Computed values

## Mn3Fe2RuAs3 [Amm2]
SevenNet-l3i5 (machine-learned potential) results
volume: 13.6 Å³ per atom

## orthorhombic tridymite (silicon dioxide) [C2221]
Vashishta (force field) results
volume: 14.4 Å³ per atom
experimental value: volume = 15.08 Å³/atom (diffraction)

## gold
MACE-MPA-0 (machine-learned potential) results
volume: 18.1 Å³ per atom
experimental value: volume = 16.88 Å³/atom (293 K, diffraction)

## beta-NaFeO2-type lithium gallium sulfide
SevenNet-0 (machine-learned potential) results
volume: 20.6 Å³ per atom
experimental value: volume = 19.90 Å³/atom (diffraction)

## VSnS3Se [Cm]
PBE+D3(BJ) results
volume: 20.6 Å³ per atom

## TaTiB2 [R-3m]
PBE results
volume: 11.9 Å³ per atom

## Ga2Al3Sb5 [Cm]
r2SCAN results
volume: 29.3 Å³ per atom

## CdZnSSe [Pmm2]
PBE+U results
volume: 24.8 Å³ per atom

## Sn2S3Se [Pmc21]
PET-MAD-S 1.6+D3(BJ) (machine-learned potential) results
volume: 23.8 Å³ per atom

## TlSbPBr [R3m]
PBEsol results
volume: 27.3 Å³ per atom

## Nb2AsP [Pc]
PET-MAD-S 1.6 (machine-learned potential) results
volume: 16.8 Å³ per atom

## Cd2Zn2TeSe3 [Fmm2]
MACE-MPA-0+D3(BJ) (machine-learned potential) results
volume: 27.1 Å³ per atom

## HfGeSn2O8 [I-4m2]
PBEsol results
volume: 12.2 Å³ per atom

## titanium mononitride
MACE-MPA-0 (machine-learned potential) results
volume: 9.5 Å³ per atom
experimental value: volume = 9.49 Å³/atom (diffraction)

## lithium auride [R-3m]
r²SCAN+SOC results
volume: 14.5 Å³ per atom

## InS [P63/mmc]
PET-OMAD-S+D3(BJ) (machine-learned potential) results
volume: 24.7 Å³ per atom
experimental value: InS (Pnnm): volume = 23.29 Å³/atom (diffraction)